Calculated properties

Crystal	Symmetry	System	Method	Calculated band-gap energy [eV]	observed
tetragonal ZrSiO₄	I4₁/amd	-	DFT-HSE06	6.48	band gap 6.5 eV (body-centred tetragonal, approximate)
orthorhombic Ag₈GeS₆	-	-	HSE06+D3	1.52	band gap 1.39 eV (single crystal, photocurrent quantum yield spectra)
inverse spinel NiFe2O4	Imma	on the r2SCAN+U structure	G0W0 from r2SCAN+U	2.74	-
CsNbB2O6	Pmn21	on the r2SCAN structure	PBEsol with ACBN0's U's	4.49	-
fergusonite LaNbO₄	C2/c	-	DFT-HSE06	5.88	band gap 4.35 eV (monoclinic fergusonite, powder, UV-vis diffuse reflectance)
zabuyelite (Li₂CO₃)	-	-	r2SCAN0	8.53	optical gap 7.5 eV (roughly, between 7.1 and 7.6 eV by the onset's assumed shape, at 295 K, by reflection electron energy loss spectroscopy)
rock-salt CsF	Fm-3m	-	DFT-PBEsol	5.39	band gap 9.8 eV (NaCl structure)
trigonal SrGe₂ (strontium germanide)	P3̄m1	-	optB88-vdW	0.00	-
n = 2 Ruddlesden–Popper Sr₃Ti₂O₇	-	single point on the r2SCAN geometry	HISS	4.17	band gap 3.2 eV (layered perovskite)
tetragonal Cd₁₂Ge₁₇B₈O₅₈	P4̄	single point on the r2SCAN geometry	r2SCANh	3.57	Cd12Ge17B8O58 (phase not stated): band gap 4.27 eV (powder)
scheelite ZrGeO₄	-	-	HSEsol	5.88	-
B1 LiCl	-	single point on the r2SCAN geometry	QSGW with the vertex	9.67	band gap 9.4 eV